When perovskite lanthanum lutetium oxide is calculated with r2SCAN meta-GGA, the volume per atom is 14.6 Å^3/atom. When hexagonal Ta5Al3B (P63/mcm) is calculated with r2SCAN meta-GGA, the volume per atom is 15.6 Å^3/atom. When trigonal MgMn2P2 (P-3m1) is calculated with r2SCAN meta-GGA, the volume per atom is 17.5 Å^3/atom. We ran r2SCAN meta-GGA on CaRh3Si2 (P6/mmm) and found that its volume per atom is 16.1 Å^3/atom. When CaEuO2 (R-3m) is calculated with DFT (PBE), the volume per atom is 15.2 Å^3/atom. We ran r2SCAN meta-GGA on hexagonal Re2Be3Si (P63/mmc) and found that its volume per atom is 10.4 Å^3/atom. We ran r2SCAN+rVV10 on rhombohedral Rb3Sb7 (R-3) and found that its volume per atom is 45.5 Å^3/atom. When orthorhombic bismuth(III) selenide is calculated with r2SCAN+rVV10, the volume per atom is 28.4 Å^3/atom. In experiments on Bi2Se3 (Pnma), the volume is 28.11 Å³/atom (diffraction). We ran r2SCAN+U on trigonal NiMn12Cl26 (P-3) and found that its volume per atom is 22.9 Å^3/atom. We ran r2SCAN+rVV10 on monoclinic AgMnP2S6 (C2) and found that its volume per atom is 20.6 Å^3/atom. We ran r2SCAN meta-GGA on monoclinic RbFe2Pd2As2 (C2/m) and found that its volume per atom is 20.1 Å^3/atom. We ran r2SCAN+U on monoclinic Mn2O(PO4) (C2/c) and found that its volume per atom is 11.4 Å^3/atom. We ran r2SCAN meta-GGA on monoclinic Cs3Cr3Bi7As2 (Cm) and found that its volume per atom is 36.9 Å^3/atom. When tetragonal Bi2MgO6 (magnesium bismuthate) (P42/mnm) is calculated with r2SCAN+rVV10, the volume per atom is 12.6 Å^3/atom. We ran r2SCAN meta-GGA on monoclinic Li4Ti3O8 (C2) and found that its volume per atom is 9.3 Å^3/atom. When Mn3PN4 (P-43m) is calculated with r2SCAN meta-GGA, the volume per atom is 10.8 Å^3/atom.